DFT results

Calculations on BeHg3STe3 [R3m, rhombohedral] with DFT (PBEsol) yield a volume per atom of 28.5 Å3/atom. Calculations on Cd2MgO4Zn [C2/m, monoclinic] with DFT (PBEsol) yield a volume per atom of 11.2 Å3/atom. With PET-OMAD-S (machine-learned potential), we obtain for MgPb7Se8 [C2/m] a volume per atom of 27.4 Å3/atom. With DFT (r2SCAN), we obtain for Co6TaW [Pmm2, orthorhombic] (remark: doubtful) a volume per atom of 11.8 Å3/atom. Calculations on HoAgTe2 [P-421m] with DFT (r2SCAN) yield a volume per atom of 29.8 Å3/atom. With MACE-MPA-0 (machine-learned potential), we obtain for ordered Mg0.25Zn0.75O [I4/mmm, tetragonal] a volume per atom of 10.1 Å3/atom. Calculations on AlCo2Cu2 [R-3m, rhombohedral] with DFT (PBEsol) yield a volume per atom of 11.2 Å3/atom. With DFT (r2SCAN), we obtain for Pb2S2SeSr2Te [Pm, monoclinic] a volume per atom of 30.3 Å3/atom. Calculations on NiAs-type NbS with DFT (r2SCAN) yield a volume per atom of 15.6 Å3/atom. Experiment gives it a volume of 15.42 Å³/atom (diffraction). With r²SCAN+SOC, we obtain for Pd3Te [I-4, tetragonal] a volume per atom of 17.4 Å3/atom. With DFT (PBEsol), we obtain for Be2HgZnSe4 [Cm] a volume per atom of 21.0 Å3/atom. With DFT (r2SCAN), we obtain for NSnTi2 [R3m, rhombohedral] a volume per atom of 14.3 Å3/atom.